According to HSE06, CuNaSe (P4/nmm) has a volume per atom of 19.1 Å³/atom. Measurements on it find a volume of 19.11 Å³/atom (diffraction).
According to HSE06, V3O10As (P-4m2) has a calculated electronic band gap of 3.03 eV.